Calculated properties

Within AM05, barium aluminum tantalate (Fm-3m, cubic) is found to have a calculated band gap Eg of 3.6 eV.

Within HSE06, NbRu3 (I4/mmm) (remark: doubtful: it includes the strain energy of another functional's geometry) is found to have a formation enthalpy of -0.1 eV/atom.

Zn2SnGeP4 (I-4, tetragonal) was studied in HSE06, where its calculated minimum direct band gap equals 1.994 eV.

rhombohedral potassium niobium oxide was studied in r2SCANh, where its volume per atom equals 13 Å³ per atom. As measured, KNbO3 (P4mm) has a volume of 12.98 Å³/atom (diffraction).

RbMgAuSe2 (Cmme, orthorhombic) was studied in SOGGA, where its formation enthalpy equals -0.9 eV/atom.

TiWAl (Cmcm, orthorhombic) was studied in optB88-vdW, where its electronic density of states near the Fermi level (within about 0.2 eV) equals 0.721 states/eV per atom.

NiCuS2 (P-4m2, tetragonal) was studied in SCAN+rVV10, where its calculated band gap Eg equals 0.0 eV.

Within MACE-MPA-0 (machine-learned potential), SnC5Si2 (Amm2) is found to have a formation enthalpy of 0.8 eV/atom.

Within r2SCAN, fluorite-type strontium chloride is found to have a Hill-averaged shear modulus GH of 15.19 GPa, an isotropic Young's modulus in the Voigt–Reuss–Hill (VRH) scheme of 40.20 GPa, a C11 of 74.13 GPa, a C12 of 19.84 GPa, a C44 of 10.09 GPa and a Poisson's ratio from the Hill-averaged bulk and shear moduli of 0.323. In the lab, it shows a shear modulus of 14.41 GPa (fluorite, 298 K, Hill average of single-crystal constants, Brillouin scattering elastic constants), a C11 of 70.2 GPa (195 K, ultrasonic pulse echo), a C12 of 16.4 GPa, a C44 of 9.45 GPa (fluorite, single crystal, 300 K, ultrasonic) and a Poisson's ratio of 0.327 (fluorite, 298 K, Hill average of single-crystal constants, Brillouin scattering elastic constants).

Ca2EuLa3Zn3In3 (Imm2, orthorhombic) was studied in PBEsol+D3(BJ)+U, where its electronic density of states near the Fermi level (within about 0.4 eV) equals 0.674 states/eV per atom, its spin polarization P close to the Fermi level equals 5.08 % and its highest spin moment of any atom equals 6.757 Bohr magnetons.

Within HSE06, AgCu (Pm-3m, cubic) is found to have a volume per atom of 15 Å³ per atom.

dhcp gold (initial space group P63/mmc) was studied in HSE06, where its electronic density of states near the Fermi level (within about 0.2 eV) equals 0.245 states/eV per atom.

Ti2CuAg3 (P-6m2, hexagonal) (-0.75% (11-20) biaxial strain) was studied in r2SCAN (remark: without LO-TO splitting), where its highest optical phonon frequency at Γ equals 231 cm⁻¹.

Fr5CuO2Po (P4/mmm, tetragonal) was studied in r2SCAN+rVV10 (remark: doubtful: the gap is so narrow that the bands may be inverted), where its electron band mass equals 0.37 m₀.

Within PBEsol+U, LaMnBiO6 (P312, trigonal) (remark: not the ground state) is found to have a net magnetic moment μ of 0.3 μ_B/atom.

Within r2SCAN+rVV10, MoAl5 (P-62m, hexagonal) is found to have an electronic density of states near the Fermi level (within about 0.2 eV) of 0.524 states/eV per atom.